{"formula": "VZnCd2In3", "sg": "C2/m", "xc": "DFT-HSE06", "calculated band gap [eV]": 0.00}
{"formula": "LaRh6Ge4", "sg": "P-6m2", "xc": "WC", "calculated band gap [eV]": 0.00}
{"formula": "Ag2InBS4", "sg": "I-4", "xc": "DD-RSH-CAM", "calculated band gap [eV]": 2.42}
{"formula": "In5GaP2As4", "sg": "P4mm", "case": "at 4.5 GPa", "xc": "DFT-PBEsol", "calculated band gap [eV]": 0.00}
{"formula": "titanite-type CaGe2O5", "sg": "C2/c", "case": "-2.4% biaxial strain parallel to (100)", "xc": "DFT-HSE06", "calculated band gap [eV]": 5.07}
{"formula": "HfMnC", "sg": "P-62m", "case": "-2.4% biaxial strain parallel to (0001)", "xc": "DFT-HSE06", "calculated band gap [eV]": 0.00}
{"formula": "C6H18N8O6S2", "sg": "P-1", "case": "-1.2% biaxial strain in the (001) plane", "xc": "HSEsol", "calculated band gap [eV]": 4.23}
{"formula": "KSnSb", "sg": "P63mc", "xc": "GW (G0W0@PBE)", "calculated band gap [eV]": 0.41, "observed": "band gap = 0.54 eV (powder, diffuse reflectance)"}
{"formula": "CsCuSe", "sg": "Cmcm", "xc": "DFT-HSE06", "calculated band gap [eV]": 2.80}
{"formula": "TaV2C2", "sg": "P63/mmc", "case": "lattice fixed to that of TaTi2C2", "xc": "DFT (LDA)", "calculated band gap [eV]": 0.00}
{"formula": "RbAlS2", "sg": "C2/c", "xc": "r2SCAN0", "calculated band gap [eV]": 5.37}
{"formula": "Li2AuTaSe2S2", "sg": "Fmm2", "case": "lattice fixed to that of Li2AgTaSe2S2", "xc": "GW (G0W0@HSE06)", "calculated band gap [eV]": 1.70}
{"formula": "S", "sg": "P21/c", "case": "pressurized to 4 GPa", "xc": "GLLB-SC", "calculated band gap [eV]": 3.17, "observed": "S (native sulfur, Fddd) at ambient pressure: band gap = 2.6 eV (approximate)"}
{"formula": "Ba4Ge3O10", "sg": "I4/mmm", "case": "on the lattice of Ba4Sn3O10", "xc": "DFT-r2SCAN", "calculated band gap [eV]": 0.34}
{"formula": "SrY4Ag5", "sg": "P4/mmm", "xc": "DFT-HSE06", "calculated band gap [eV]": 0.00}
{"formula": "Sr2Zn2GeSn", "sg": "P-6m2", "xc": "DFT-HSE06", "calculated band gap [eV]": 0.00}
{"formula": "MgNi2O5", "sg": "Cmcm", "case": "spins alternating (110) planes", "xc": "DFT-PBEsol", "calculated band gap [eV]": 0.00}
{"formula": "Si2SO3", "sg": "Cc", "case": "P1-type order, 54% pairs of dissimilar atoms", "xc": "DFT-PBEsol", "calculated band gap [eV]": 4.48}
{"formula": "Ti5Al2C3", "sg": "R-3m", "case": "+1% biaxial strain in the (11-20) plane", "xc": "DFT-r2SCAN", "calculated band gap [eV]": 0.00}
{"formula": "Ag3AlF8", "sg": "C222", "case": "-2% uniaxial strain along [100]", "xc": "AM05", "calculated band gap [eV]": 0.00}
{"formula": "SiO2", "sg": "P-3m1", "xc": "N12-SX", "calculated band gap [eV]": 8.91, "observed": "SiO2 (phase not stated): band gap = 9.0 eV (indirect)"}
{"formula": "Na2Se", "sg": "Pn-3m", "xc": "DFT-HSE06", "calculated band gap [eV]": 2.28}
{"formula": "L10 NiPt", "sg": "P4/mmm", "case": "+4.5% [001]/[100] shear strain", "xc": "DFT (LDA)", "calculated band gap [eV]": 0.00, "observed": "unstrained Pt0.5Ni0.5 (alloy, disordered fcc, Fm-3m): band gap = 0 eV (a metal, no gap)"}
{"formula": "ZnY2Cu2", "sg": "P4/mbm", "xc": "HSE03", "calculated band gap [eV]": 0.00}